Simulation summary

1. lanthanum silver silicide LaAgSi2 [Cmcm]: r2SCAN (remark: without LO-TO splitting) highest optical phonon frequency at Γ 429 cm⁻¹
2. silver manganese indium telluride AgMn2InTe4 [I-42m], (001) biaxial strain, ε∥ = +1.5%, ε⊥ = 0: HSE06 (remark: without LO-TO splitting) highest optical phonon frequency at Γ 175 cm⁻¹
3. ordered Ti0.5Hf0.5Cr2 [F-43m]: HSE06 (remark: without LO-TO splitting) highest optical phonon frequency at Γ 369 cm⁻¹
4. CsCl-type KH, ε_biax = -1.2% in the (001) plane: PET-OMat-S+D3(BJ) (machine-learned potential) (remark: without LO-TO splitting) highest optical phonon frequency at Γ 475 cm⁻¹
5. pyrite-type SnO2 [Pa-3], +1% [111] uniaxial strain: N12 (remark: without LO-TO splitting) highest optical phonon frequency at Γ 637 cm⁻¹; vs lab value: unstrained SnO2 (rutile, P42/mnm): highest zone-centre phonon 779.2 cm⁻¹ (powder, Raman)
6. platinum sulfide PtS2 [P63mc]: r2SCAN+rVV10 (remark: without LO-TO splitting) highest optical phonon frequency at Γ 346 cm⁻¹; vs lab value: PtS2 (P-3m1): highest zone-centre phonon 343 cm⁻¹ (film, Raman)
7. Zn5S4Te [P3m1], -1% uniaxial strain along [1-100]: PBEsol (remark: without LO-TO splitting) highest optical phonon frequency at Γ 337 cm⁻¹
8. cobalt platinum nickel silicide CoPt2NiSi2 [R3m], (0001) biaxial strain, ε∥ = +1.5%, ε⊥ = 0: r2SCAN (remark: without LO-TO splitting) highest optical phonon frequency at Γ 367 cm⁻¹